compound & symmetry & theory & remark & result & measured \\
\hline
FeINa₂O₆ & #146 & r²SCAN & - & largest atomic moment 3.89 μB; magnetisation 0.00 T; lead of parallel spins over the best other order -9 meV per magnetic atom & - \\
Li₂Mn₃O₈Rb₃ & #3 & r2SCAN+U & - & largest atomic moment 3.11 μB; magnetisation 0.00 T; lead of parallel spins over the best other order -96.8 meV per magnetic atom & - \\
BFeMo & #62 & r²SCAN & - & largest atomic moment 2.15 μB; magnetisation 0.00 T; size of the spin polarisation at Fermi level 0.0 %; lead of parallel spins over the best other order -56 meV per magnetic atom & - \\
EuOI (europium(III) oxyiodide) & #129 & r²SCAN & the magnetic order is undecided & largest atomic moment 6.05 μB; magnetisation 0.90 T; size of the spin polarisation at Fermi level 98 %; lead of parallel spins over the best other order 1 meV per magnetic atom & - \\
Ba2TcO4 & I4/mmm & r²SCAN & - & largest atomic moment 1.54 μB; magnetisation 0.00 T; lead of parallel spins over the best other order -271 meV per magnetic atom & - \\
Fe₉Rh₃Si₄ & #215 & PBE & - & largest atomic moment 2.72 μB; magnetisation 1.16 T; size of the spin polarisation at Fermi level 39 %; lead of parallel spins over the best other order 133 meV per magnetic atom & - \\
Rb2MnP2O7 & Cm & r2SCAN+U & - & largest atomic moment 4.18 μB; magnetisation 0.00 T; lead of parallel spins over the best other order -4 meV per magnetic atom & - \\
Bi₂FeLiS₅ & #12 & r²SCAN & - & largest atomic moment 3.76 μB; magnetisation 0.00 T; lead of parallel spins over the best other order -79 meV per magnetic atom & - \\
CoFeSi & #44 & r²SCAN & - & largest atomic moment 2.94 μB; magnetisation 1.09 T; size of the spin polarisation at Fermi level 83 %; lead of parallel spins over the best other order 63 meV per magnetic atom & - \\
Ac₂As₂O₃Ti₂ & #139 & r²SCAN & the magnetic order is undecided & largest atomic moment 0.46 μB; magnetisation 0.10 T; size of the spin polarisation at Fermi level 47 %; lead of parallel spins over the best other order 0.1 meV per magnetic atom & - \\
Fe3(OH)F5 & P1 & r2SCAN+U & - & largest atomic moment 3.48 μB; magnetisation 0.81 T & - \\
GaPt₃Pu₂ & #166 & PBE & - & largest atomic moment 5.04 μB; magnetisation 1.13 T; size of the spin polarisation at Fermi level 81 %; lead of parallel spins over the best other order 14 meV per magnetic atom & - \\
BaCoO₅Sm₂ & #71 & HSE06 & 4f moments left out & largest atomic moment 2.48 μB; magnetisation 0.00 T & - \\
Fe₃Li₂O₈Ru & #9 & HSE06 & - & largest atomic moment 3.98 μB; magnetisation 0.00 T & - \\
RbCoO2 & Cmcm & r²SCAN & - & largest atomic moment 1.57 μB; magnetisation 0.00 T; lead of parallel spins over the best other order -114 meV per magnetic atom & - \\
YTiS3 & Pnma & r2SCAN+rVV10 & - & largest atomic moment 0.74 μB; magnetisation 0.12 T; size of the spin polarisation at Fermi level 100 %; lead of parallel spins over the best other order 12 meV per magnetic atom & - \\
FMnO & #31 & r2SCAN+U & - & largest atomic moment 3.45 μB; magnetisation 1.41 T; size of the spin polarisation at Fermi level 100 %; lead of parallel spins over the best other order 26 meV per magnetic atom & - \\
Ni₂TiO₄ (nickel orthotitanate) & #65 & r²SCAN & - & largest atomic moment 1.58 μB; magnetisation 0.00 T; lead of parallel spins over the best other order -151 meV per magnetic atom & - \\
Al₂FeMn₅ & #115 & r2SCAN+rVV10 & - & largest atomic moment 3.54 μB; magnetisation 0.19 T; size of the spin polarisation at Fermi level 4 %; lead of parallel spins over the best other order -177 meV per magnetic atom & - \\
CrSe (chromium monoselenide) & #129 & LDA & the magnetic order is undecided & largest atomic moment 0.31 μB; magnetisation 0.11 T; size of the spin polarisation at Fermi level 56 %; lead of parallel spins over the best other order 0.0 meV per magnetic atom & CrSe (P63/mmc): ordered moment 2.9 μB (powder, for Cr, in the basal plane, neutron diffraction) \\
Fe₃O₆Tl & #149 & r2SCAN+U & - & largest atomic moment 3.95 μB; magnetisation 0.00 T; lead of parallel spins over the best other order -33 meV per magnetic atom & - \\
Cs₃CuO₅Rh & #12 & PBEsol & - & largest atomic moment 1.15 μB; magnetisation 0.00 T; lead of parallel spins over the best other order -4 meV per magnetic atom & - \\
Li₄O₅Os & #2 & r²SCAN & - & largest atomic moment 0.78 μB; magnetisation 0.00 T; lead of parallel spins over the best other order -5 meV per magnetic atom & - \\
Ca₃CoNi₈ & #166 & r²SCAN & - & largest atomic moment 1.62 μB; magnetisation 0.30 T; size of the spin polarisation at Fermi level 49 %; lead of parallel spins over the best other order 59 meV per magnetic atom & - \\